AlNiZr [P-62m], (11-20) plane strained biaxially by +2%, remaining dimensions unchanged | GGA-PBE | ⟨d_NN⟩: 2.611 Å | smallest first-neighbour distance of aluminum: 2.477 Å | first-shell Al bond distance (max.): 3.082 Å
SiGe [P3m1] | GW (G₀W₀@PBEsol) | calculated direct gap E_g,dir: 1.105 eV
Pb2Ti3S2 [R-3m] | GGA-PBE (remark: doubtful: it includes the strain energy of another functional's geometry) | ΔE_f: -0.6 eV/atom
MnP-type iron monophosphide | GGA-PBEsol | ρ: 6.575 g/cm^3 | ⟨d_NN⟩: 2.207 Å | a-axis lattice constant: 5.104 Å | length of lattice vector b: 3.007 Å | lattice constant c: 5.716 Å | P-site bond length averaged over the 6 nearest neighbours: 2.264 Å [expt.: density 6.07 g/cm³ (MnP type, 298 K), a = 5.197, b = 3.099, c = 5.794 Å (orthorhombic MnP-type, 300 K, Pnma setting, diffraction, on the paper's own axes)]
V2STe2 [P-6m2] | PET-OMat-S (machine-learned potential) | shear modulus (VRH average): 24.71 GPa | Hill-averaged Young's modulus: 59.77 GPa | second-order elastic constant C11: 55.62 GPa | second-order elastic constant C12: 31.49 GPa | second-order elastic constant C13: 0.08 GPa | second-order elastic constant C33: 142.1 GPa
In2S3 (indium(III) sulfide), 2D slab | GGA-PBE | frequency of the lowest Γ-point optical mode (negative values denote imaginary frequencies): -103.7 cm-1
Hf2CaBaO6 [Amm2] | GGA-PBE | average electron effective mass: 0.63 m_0
Ni4Pt4CoFe3 [Pmm2] | EAM (force field) (remark: without LO-TO splitting) | top zone-centre optical mode: 287 cm-1
Pb2ZrRuO6 [Fm-3m] | GGA-PBEsol | ΔE_f: -1.8 eV/atom
MoWS4 [R3m], (0001) in-plane biaxial strain of +2% | PBE+D3(BJ) | average electron effective mass: 0.63 m_0
monoclinic WO3 [P21/c], +3% biaxial strain in the (001) plane | PET-OMat-S (machine-learned potential) (remark: doubtful) | energy relative to the unstrained structure: 26.47 meV/atom | average in-plane normal stress (+ tensile, − compressive): 8.005 GPa
Sn2SrCaO6 [P4/mmm], under 8 GPa pressure | PET-OMAD-S (machine-learned potential) | atomic volume: 13 Å^3/atom
BiGaNi2 [Pmn21], (001) in-plane biaxial strain of -1.6% | MACE-MPA-0 (machine-learned potential) | energy relative to the unstrained structure: 2.053 meV/atom | average in-plane normal stress (+ tensile, − compressive): -1.243 GPa
In4Se3S [Pm] | SevenNet-l3i5+D3(BJ) (machine-learned potential) (remark: without LO-TO splitting) | top zone-centre optical mode: 262 cm-1
AlLa2As3 [P-6m2] | PET-MAD-S 1.6 (machine-learned potential) | atomic volume: 26 Å^3/atom
HfZr2O6 [Immm], at 1.5 GPa | GGA-PBEsol | a-axis lattice constant: 3.565 Å | length of lattice vector b: 5.042 Å | lattice constant c: 10.70 Å | ρ: 7.893 g/cm^3 | ⟨d_NN⟩: 2.176 Å | smallest first-neighbour distance of zirconium: 2.187 Å
TaSi2CGe2 [P3m1], (0001) in-plane biaxial strain of -1.5% | GGA-PBE | a-axis lattice constant: 3.485 Å | lattice constant c: 20.09 Å | ρ: 6.202 g/cm^3 | ⟨d_NN⟩: 2.168 Å | smallest first-neighbour distance of carbon: 1.928 Å | first-shell C bond distance (max.): 2.082 Å
CdBa2TeS6 [I4/m], under 1.5 GPa pressure | GGA-PBEsol | relative volume change: -2.924 %
Cd2Cs5As3 [I4/mmm] | r²SCAN | atomic volume: 36 Å^3/atom
TaInS2 [P-6m2] | PW91 | atomic volume: 22 Å^3/atom
TiSiC2 [R3m] | PW91 | calculated direct gap E_g,dir: 1.377 eV
Li6PAs [P-6m2], (10-10) plane strained biaxially by +4.5%, remaining dimensions unchanged | AM05 | average electron effective mass: 0.30 m_0
VHfS4 [P-4m2] | MACE-MPA-0 (machine-learned potential) (remark: doubtful; without LO-TO splitting) | top zone-centre optical mode: 306 cm-1
Zr2PbCaO6 [Amm2], under 8 GPa pressure | GGA-PBEsol (remark: doubtful) | average electron effective mass: 0.85 m_0